cubic Y2O3 (Ia-3): calculated and measured properties

### Electronic dielectric constant
| source | value | notes |
|---|---|---|
| measured | 3.72 | square of refractive index |
| measured | 3.7 | from n squared |
| measured | 3.64 | - |
| r2SCANh | 3.59 | calculated |
| r2SCAN shifted to the HSE06 gap | 3.56 | calculated |
| DFT (r2SCAN) | 3.75 | calculated |
| hybrid DFT (HSE06) | 3.54 | calculated |

### Formation energy
| source | value | notes |
|---|---|---|
| measured | -1905.3 kJ/mol, or -3.9494 eV/atom | formation enthalpy, 298 K |
| measured | -455.4 kcal/mol, or -3.95 eV/atom | formation enthalpy, cubic, 298 K |
| r2SCAN+rVV10 | -3.922 eV/atom | calculated |
| RPBE | -3.412 eV/atom | calculated |
| hybrid DFT (HSE06) | -3.72 eV/atom | calculated |
| revPBE+D3 | -3.584 eV/atom | calculated |
| r2SCANh | -3.894 eV/atom | calculated |
| SOGGA | -3.621 eV/atom | calculated |
| DFT (LDA) | -3.932 eV/atom | calculated |
| r2SCAN+D3(BJ) | -3.935 eV/atom | calculated |
| r2SCAN0 | -3.922 eV/atom | calculated |
| SevenNet-0 (machine-learned potential) | -3.594 eV/atom | calculated |
| DFT (PBEsol) | -3.656 eV/atom | calculated |
| DFT (PBE) | -3.582 eV/atom | calculated |
| PBE0 | -3.737 eV/atom | calculated |
| PBE+D3 | -3.658 eV/atom | calculated |

### Band gap
| source | value | notes |
|---|---|---|
| measured | 5.5 eV | bixbyite |
| HSEsol | 5.64 eV | calculated |
| DD-r2SCANH with spin-orbit coupling | 6.81 eV | calculated |
| HLE17, on the r2SCAN structure | 5.40 eV | calculated |
| r2SCAN+D4 | 4.69 eV | calculated |
| DFT (LDA) | 4.00 eV | calculated |
| B3LYP, on the r2SCAN structure | 6.08 eV | calculated |
| GW (G₀W₀@r2SCAN) | 6.21 eV | calculated |
| DFT (PBE) | 4.19 eV | calculated |
| TASK, on the r2SCAN structure | 6.29 eV | calculated |
| BLYP | 4.17 eV | calculated |
| DFT (r2SCAN) | 4.67 eV | calculated |
| mBJ, on the r2SCAN structure | 5.98 eV | calculated |
| PBE0 | 6.40 eV | calculated |
| mBJ | 5.96 eV | calculated |